DFT results

At the DFT-PBE level, hexagonal GaP shows a crystallographic density Dx of 4.011 g/cm3, a mean distance to the closest neighbouring atom of 2.381 Å, a unit cell dimension a of 3.880 Å, a c-axis lattice parameter of 6.394 Å and a shortest interatomic distance involving Ga of 2.381 Å. Experiment gives GaP (F-43m) a density of 4.13 g/cm³ (theoretical density). Experiment gives GaP (P63mc) a = 3.842, c = 6.335 Å (nanostructure, synchrotron X-ray diffraction).

According to PBE+D3, HgCd₂Te₃ in P3m1, no. 156 has a formation energy of -0.32 eV atom⁻¹.

At the HSE06@PBE level, BaSrHfZrO₆ in P2/m, no. 10 (at 6 GPa) shows a calculated E_gap of 5.23 eV.

At the DFT-PBE level, PbTiO₃ in Amm2, no. 38 (-0.75% biaxial strain in the (001) plane) shows a longest center-to-vertex distance in the Pb coordination polyhedron of 2.607 Å and a strain along the (001) plane normal of 0.554 %.

According to AM05, AuCu₉Ga₂ in P3m1, no. 156 (+0.8% biaxial strain in the (0001) plane) has a calculated E_gap of 0.00 eV.

According to DFT-r2SCAN, W₃MoO₁₂ in P4mm, no. 99 has a calculated E_gap of 0.48 eV.

According to PBE+D3(BJ), In₃GaSe₃S in P3m1, no. 156 (-1.5% biaxial strain in the (0001) plane) has a calculated E_gap of 0.69 eV.

According to DFT-r2SCAN, Pd₃Nb₂Te₈ in Pbam, no. 55 (remark: doubtful: the gap is so narrow that the bands may be inverted) has a CBM effective mass of 0.41 mₑ.

According to DFT-r2SCAN, TaPt₃ in Pmmn, no. 59 has a longest center-to-vertex distance in the Pt coordination polyhedron of 2.848 Å.

According to DFT-PBEsol, vacancy-ordered double perovskite Rb2SnBr6 in Fm-3m (at 1 GPa) (remark: without LO-TO splitting) has a highest phonon wavenumber at q = 0 (without LO–TO splitting) of 217 cm⁻¹.

According to DFT-PBEsol, SnSi5 in P3m1 (on the lattice of GeSi5) has an elastic constant C33 of 199.1 GPa, an elastic constant C44 of 42.61 GPa, a VRH Poisson's ratio of 0.331, a longitudinal wave velocity of the polycrystalline aggregate of 6.867 km/s, a transverse sound velocity vt of the polycrystalline aggregate of 3.452 km/s and a θD from the mean sound velocity of 421.4 K.

At the DFT-PBEsol level, In2PSb in R3m (at 1 GPa) (remark: doubtful) shows a density of electronic states g(E) within roughly 0.2 eV on either side of the Fermi level of 0.042 states/eV per atom.